Computed values

compound, symmetry, system, theory, remark, result, measured
In₂Ga₄N₄SbAs, C2, -, HSE06 hybrid DFT, -, volume 19.0 Å³/atom, -
Ge₂BiNbO₆, R3, -, rVV10, without LO-TO splitting, highest zone-center phonon 658 cm-1, -
Cu₆ZnAl, P-6m2, -, DFT (PBEsol), -, elastic constant C33 276.9 GPa; elastic constant C44 53.32 GPa; Poisson's ratio (Hill average) 0.333; longitudinal speed of sound in a polycrystal 5.271 km/s; transverse speed of sound in a polycrystal 2.641 km/s; elastic Debye temperature 386.7 K, -
Ge4SF6, R3, at 6 GPa, r2SCAN+D3(BJ), without LO-TO splitting, highest zone-center phonon 485 cm-1, -
MgCuAl₄, C2/m, lattice parameters set to MgAgAl₄ values, r2SCAN meta-GGA, -, lowest optical phonon at the zone centre (negative if imaginary) 39.68 cm⁻¹, -
Zr3PtGa5, P-62m, -, DFT (PBEsol), without LO-TO splitting, highest zone-center phonon 240 cm-1, -
BeZn₂CdS₄, P-42m, -, r2SCAN meta-GGA, -, lowest optical phonon at the zone centre (negative if imaginary) 76.09 cm⁻¹; mean electronic relative permittivity 5.361; long-wavelength refractive index (mean over directions) 2.315; birefringence (extraordinary less ordinary index) -0.022, -
PdGa₂F₆, Fm-3m, -, TASK, -, electron effective mass 2.38 m_e, -
CdZn₃Se₃Te, P3m1, -, mBJ, -, hole mass (harmonic mean over directions) 0.413 m_e, -
Al₄AsBi₃, R3m, -, optPBE-vdW, -, density of states within about 0.2 eV of the Fermi level 0.041 states/eV per atom, -
Nb₃V₂Cr, Cmmm, "(001) biaxial strain, ε = +3.6%", r2SCAN meta-GGA, -, "density of states within about 0.2 eV of the Fermi level 1.374 states/eV per atom; energy relative to the unstrained cell 28.09 meV/atom; mean in-plane stress, positive in tension 8.285 GPa", -
LiO, P42/mnm, at 10 GPa, DD-RSH-CAM, -, calculated smallest direct gap 9.197 eV, "LiO (P63/mmc) at ambient pressure: optical gap = 3.0 eV (powder, 295 K, UV/Vis diffuse reflectance)"
Mg₄Ag₃In, P4/mmm, -, DFT (PBEsol), without LO-TO splitting, highest zone-center phonon 256 cm-1, -
Mg₄Pt₂SnGe, P-6m2, -, DFT-LDA, -, calculated band gap 0.00 eV, -
LaScIn4, P6/mmm, -, r2SCAN meta-GGA, -, volume 25.6 Å³/atom, -
Ti₃MgC, Pm-3m, -, GAM, without LO-TO splitting, highest zone-center phonon 583 cm-1, -
anti-rutile Ti₂N, -, -, r2SCAN meta-GGA, -, density of states within about 0.2 eV of the Fermi level 0.455 states/eV per atom, -
Ta₂W₄Mo, R-3m, uniaxial strain ε = +1.6% along [0001], DFT (PBEsol), -, "density of states within about 0.2 eV of the Fermi level 0.382 states/eV per atom; energy relative to the unstrained cell 3.602 meV/atom; uniaxial stress, positive in tension 4.169 GPa", -
ZrRhPdCu, Pmmm, -, HSE06 hybrid DFT, -, lowest optical phonon at the zone centre (negative if imaginary) 139.5 cm⁻¹, -
InMnGaF₆, P312, "(0001) biaxial strain, ε = +3%", HSE06 hybrid DFT, without LO-TO splitting, highest zone-center phonon 500 cm-1, -
Sr2CdI6, P-31m, at 1.5 GPa, SCAN+rVV10, -, volume 39.3 Å³/atom, -
MgHg3S2Se2, R3m, -, HSE06 hybrid DFT, -, formation energy -0.38 eV/atom, -
Ag₂Al₂SeS₃, C2, -, HSE06 hybrid DFT, -, formation energy -0.87 eV/atom, -
ordered Si₀.₇₅Ge₀.₂₅, C2/m, -, DFT (PBEsol), -, formation energy 0.02 eV/atom, -